Calculated properties

As4Fe4LiU (space group Cmmm, orthorhombic) was studied in optB88-vdW, where its net spin moment equals 0.00 Bohr magnetons per atom.
Within rSCAN, Mn2CoAl3 (space group P4/mmm) is found to have a net spin moment of 0.82 Bohr magnetons per atom.
Within r²SCAN0, CrI6KRb2 (space group P-3m1, trigonal) is found to have a net spin moment of 0.30 Bohr magnetons per atom.
Al4Co3Pt (space group Im-3m, cubic) was studied in OFR2, where its net spin moment equals 0.20 Bohr magnetons per atom.
GdBi2O4Cl (space group P4/mmm) was studied in DFT-HSE06, where its net spin moment equals 0.88 Bohr magnetons per atom.
CuMn3 (space group Pmmn, orthorhombic) (at the lattice parameters of Ni3Cu) was studied in DFT-r2SCAN (remark: doubtful), where its net spin moment equals 0.77 Bohr magnetons per atom.
Within DFT-PBEsol, Mn2Fe3Pt3 (space group R3m) is found to have a net spin moment of 0.00 Bohr magnetons per atom.
Within DFT-r2SCAN, Co3FeNi6Ru4 (space group Pm, monoclinic) is found to have a net spin moment of 0.97 Bohr magnetons per atom.
Co2GaMn (space group P4/mmm, tetragonal) (P4/mmm ordering, 33% unlike pairs) was studied in SOGGA (remark: doubtful: the result may owe much to the strain of another method's geometry), where its net spin moment equals 1.09 Bohr magnetons per atom. In experiments on Co2GaMn (L21 full Heusler (Cu2MnAl type), Fm-3m), the saturation moment per atom is 1.012 μB (magnetometry).
Ba2O6PrRu (space group P4/mmm, tetragonal) (uniaxial ε_[100] = +4.5%, ε⊥ = 0) was studied in DFT-PBEsol (remark: doubtful), where its net spin moment equals 0.28 Bohr magnetons per atom.
Pu2O2Te (space group P-3m1) was studied in DFT-r2SCAN, where its net spin moment equals 2.00 Bohr magnetons per atom.
Within DFT-PBEsol, Cd5NiO6 (space group P31m, trigonal) is found to have a net spin moment of 0.18 Bohr magnetons per atom.
Cr3S8Ta (space group R-3m, rhombohedral) (spin-parallel state) was studied in DFT-PBEsol, where its net spin moment equals 0.57 Bohr magnetons per atom.
Within DFT-r2SCAN, FSSm (space group P4/nmm, tetragonal) (under an applied pressure of 8 GPa) is found to have a net spin moment of 1.67 Bohr magnetons per atom.
Within DFT-PBEsol, CaFeGe2Ir (space group I-4m2, tetragonal) ((100) in-plane biaxial strain of -0.75%) is found to have a net spin moment of 0.16 Bohr magnetons per atom.
AlO3V (space group P63/mmc, hexagonal) (spin-parallel state) was studied in DFT (LDA), where its net spin moment equals 0.40 Bohr magnetons per atom.